r²SCAN+U, with HSE06's ε∞ run on tetragonal GeV₃O₉ [No. 130] finished: static dielectric constant = 7
r²SCAN+rVV10 run on monoclinic NdTa₃O₉ [No. 11] finished: volume = 13 Å³/atom [experimental value: volume = 12.79 Å³/atom (diffraction)]
r2SCAN run on monoclinic Ca₄Ni₂RuC₅ [No. 5] finished: density = 3.78 g/cm³, energy above competing phases = 36 meV/atom, cohesive energy = 5.37 eV/atom, states at Fermi level = 0.22 per eV per atom
r²SCAN+rVV10 run on monoclinic Ac₃SnSe₂ [No. 15], (131) surface finished: surface energy = 0.7 J/m2
r2SCAN run on monoclinic Ag₅Al₆ [No. 12] finished: bulk modulus = 99 GPa
r²SCAN+DMFT at 600 K with a fixed double counting run on Fe3Ni13 [P4/mmm], double counting: fixed, bands: r2scan, kelvin: 600, wavelength: 5000 finished: paramagnet's gap in DMFT's optics = 0.0 eV, reflectance at 5000 nm by DMFT = 88 %, absorption coefficient at 5000 nm by DMFT = 37.7 per μm, weight of the conductivity under 0.5 eV by DMFT, as a share of the bands' = 62 %, solar absorptance of a flat surface by DMFT = 29.8 %, daylight transmittance of a metal's 10 nm film by DMFT = 26 %
r2SCAN run on TiMo2AlC2 [P63/mmc] finished: formation energy = -0.5 eV/atom
PBEsol run on monoclinic Ba₃Sn₂N₂ [No. 11] finished: logarithmic mean energy of the phonons that couple = 9.6 meV, London penetration depth without defects = 104 nm, coherence length without defects = 3724 nm, product of λ and the phonons' mean square energy = 118 meV²
HSEsol run on monoclinic KNaNb₂O₆ [No. 6] finished: volume = 12 Å³/atom
r2SCAN run on cubic Ag₃Ge₅P₆ [No. 217] finished: volume = 20 Å³/atom [experimental value: volume = 19.64 Å³/atom (diffraction)]
r²SCAN+rVV10 run on rhombohedral MgCN₂ [No. 166] finished: formation energy = -0.8 eV/atom [experimental value: formation enthalpy = -60.3 kcal/mol (298 K)]
r2SCAN run on orthorhombic K₂Zn₃SiAs₄ [No. 72] finished: shear modulus = 17 GPa, Young's modulus = 43 GPa
r2SCAN run on D022 NbAl₃ finished: formation energy = -0.5 eV/atom
r2SCAN run on orthorhombic LaGaOSe₂ [No. 29] finished: volume = 22 Å³/atom
r²SCAN, with independent particles run on Sc3AlN [Pm-3m] finished: film's extinction coefficient k at 193 nm = 2.15, film's refractive index n at 193 nm = 1.26, thickness for an optical density of 3 at 193 nm = 51 nm
phonons alone in r²SCAN, at 300 K run on tetragonal YZr₄N₄ [No. 87] finished: mean free path of electrons at 300 K in r2SCAN, with any correction for spin-orbit coupling = 5.8 nm, phonon-limited resistivity at 300 K in r2SCAN, with any correction for spin-orbit coupling = 32.38 μΩ cm
r2SCAN run on rhombohedral MnCo₃Si₄ [No. 146], (31̄2̄1) surface finished: surface energy = 2.0 J/m2
r²SCAN+rVV10 run on tetragonal Bi₂CdO₂Se₂ [No. 137] finished: bulk modulus = 79 GPa
r2SCAN run on trigonal Sc₉Cd₃O₂ [No. 164] (remark: the magnetic order is undecided) finished: magnetic moment = 0.1 μB/atom
G₀W₀@r²SCAN run on hexagonal ZrTe [No. 187] finished: lifetime of electrons at 2 eV by G0W0 = 7.0 fs, inelastic mean free path of electrons at 2 eV by G0W0 = 3.0 nm, inelastic mean free path of electrons at 5 eV by G0W0 = 1.0 nm, lifetime of holes at 2 eV by G0W0 = 7.4 fs, inelastic mean free path of holes at 2 eV by G0W0 = 2.97 nm
r²SCAN+rVV10 run on tetragonal CuGa₃As₂Te₂ [No. 115] finished: volume = 25 Å³/atom
HSEsol run on SrSn3O4 [P-62c] finished: formation energy = -1.7 eV/atom
an independent-particle absorption spectrum (r²SCAN, shifted to HSE06's gap) run on orthorhombic Ta₂O₅ [No. 59] finished: computed height of the onset of absorption above the band gap = 0.93 eV, birefringence at 589 nm = 0.291, refractive index at 589 nm = 2.14 [experimental value: Ta2O5 (phase not stated): refractive index = 2.24 (single crystal, at 514.5 nm)]
HSEsol run on cubic Cu₃TaTe₄ [No. 215] finished: electronic permittivity = 7.79, lowest optical vibration at Γ = 62 cm⁻¹, highest vibration at Γ, with the longitudinal shift = 234 cm⁻¹
HSE06 run on orthorhombic Rb₂AlH₂F₃ [No. 65] finished: computed least direct gap = 5.75 eV
phonons alone in r²SCAN, at 300 K run on orthorhombic Y₅P₄Se [No. 71] finished: mean free path of electrons at 300 K in r2SCAN, with any correction for spin-orbit coupling = 19.2 nm, phonon-limited resistivity at 300 K in r2SCAN, with any correction for spin-orbit coupling = 17.70 μΩ cm
r²SCAN+rVV10 run on hexagonal Sr₃SbBO₃ [No. 194] finished: lattice thermal conductivity in its best direction at 300 K by the Boltzmann equation in r2SCAN = 3.34 W/(m K)
an independent-particle absorption spectrum (r²SCAN+rVV10, shifted to HSE06's gap) run on orthorhombic MnIn₂F₆ [No. 74] finished: limiting solar efficiency of a film 30 nm thick = 0.125 %, computed height of the onset of absorption above the band gap = 0.04 eV, birefringence at 589 nm = 0.064, refractive index at 589 nm = 1.60
r2SCAN run on hexagonal LaCo₂Ga₉ [No. 191] finished: magnetic moment = 0.0 μB/atom
r²SCAN+rVV10 run on trigonal Hg₃AsF₆ [No. 162] finished: volume = 16 Å³/atom
r²SCAN+U+rVV10 run on monoclinic Ca₂V₃O₈ [No. 12] finished: volume = 12 Å³/atom
a photodiode's simulation (drift-diffusion, with HSE06's gap and carriers and r²SCAN's spectrum) run on tetragonal AgCuCdSiS₄ [No. 82] finished: bandwidth-efficiency product = 0.00 GHz